Calculated properties

[r2SCAN] BaCdPCl [R3m], on the lattice of BaSrPCl: bulk modulus K = 11 GPa
[CAM-B3LYP] Ca3P2O8 [Cmce]: calculated band gap E_g = 8.93 eV
[rev-vdW-DF2] TiSn3SSe7 [Pm], -2.4% biaxial strain in the (001) plane: volume per atom = 24.5 Å³ per atom
[PBEsol] Fe7Si [I4/mmm]: orbital magnetic moment μ_L of the most magnetic species = 0.041 μ_B, Voigt-Reuss-Hill Poisson ratio ν_VRH = 0.286, v_L (polycrystal) = 6.579 km s⁻¹, transverse elastic wave velocity in the polycrystal = 3.601 km s⁻¹, θ_D from elastic constants = 541.9 K
[LDA] TaCoRh6 [P4/mmm]: N(E) within ~0.2 eV of E_F = 1.087 states/eV per atom, electron spin polarization in an energy window around E_F = -18.98 %, maximum local spin moment = 1.731 μ_B
[SevenNet-0 (machine-learned potential)] Ba2Al2O5 [P4/mmm]: isotropic shear modulus μ (Hill approximation) = 66.08 GPa, E_Hill = 168.9 GPa, elastic tensor component C11 = 181.8 GPa, elastic tensor component C12 = 139.7 GPa, elastic tensor component C13 = 65.03 GPa, elastic tensor component C33 = 240.7 GPa
[MACE-MPA-0 (machine-learned potential)] Nb4VC3 [P6_3/mmc] (remark: without LO-TO splitting): highest phonon wavenumber at q = 0 (without LO–TO splitting) = 629 1/cm
[PBEsol] YMn2C2 [I4/mmm], on the lattice of YMn2B2: average nearest-neighbor distance = 2.128 angstrom, average nearest-neighbor distance at the 5-coordinate C site = 2.128 angstrom
[LDA] ordered NaSi0.75Ge0.25 [Pmm2]: N(E) within ~0.2 eV of E_F = 0.265 states/eV per atom
[PBEsol] TaWIr6 [P-6m2], +2% biaxial strain in the (0001) plane, other dimensions held: N(E) within ~0.2 eV of E_F = 0.467 states/eV per atom, strain energy per atom = 29.34 meV/atom, average in-plane stress (tensile positive) = 15.61 GPa
[PBEsol] Fe4CoGa2 [R-3m]: heat of formation = -0.16 eV atom⁻¹
[PBEsol] CdZn5O6 [P3m1]: calculated band gap E_g = 0.16 eV
[LDA (VWN)] Sc5CoGa4 [P4/mmm], -3% biaxial strain in the (001) plane: total magnetic moment per atom = 0.05 μB per atom
[r2SCAN] ordered TiCo2In0.5Al0.5 [P4/mmm] (remark: doubtful): total magnetic moment per atom = 0.25 μB per atom
[PBEsol] CsAg2PS4 [I-42m]: elastic tensor component C44 = 4.04 GPa
[PBEsol] WHfO4 [P2_13]: volume per atom = 10.1 Å³ per atom
[HSE12] silver aluminium telluride (AgAlTe2) [Pmn2_1]: calculated band gap E_g = 0.87 eV; vs experiment: AgAlTe2 (I-42d): band gap = 2.3 eV
[PBEsol+D3(BJ)] In3GaTeSe3 [R3m] (remark: doubtful: the gap is so narrow that the bands may be inverted): orientationally averaged effective hole mass (harmonic average) = 0.125 m_0
[evGW@r²SCAN] ordered In0.5Ga0.5S0.5Se0.5 [R3m]: calculated band gap E_g = 1.90 eV
[HSE06] MgPt2 [Pnma]: lowest Γ-point phonon frequency excluding acoustic modes (imaginary reported as negative) = 62.10 1/cm
[BEEF-vdW] Cs2CuMnI5Cl [Fmm2], spins parallel: volume per atom = 42.2 Å³ per atom
[HSEsol] Gd2B3C2 [Cmmm], -0.75% uniaxial strain along [001]: calculated band gap E_g = 0.00 eV
[HSE06] IrGe [F-43m]: calculated band gap E_g = 0.00 eV; vs experiment: IrGe (B13, MnP type, Pnma): band gap = 0 eV (a metal, no gap)
[CAM-B3LYP] CrGaSe3 [P21/m], spins alternating (010) planes: calculated direct band gap = 4.396 eV, maximum local spin moment = 3.104 μ_B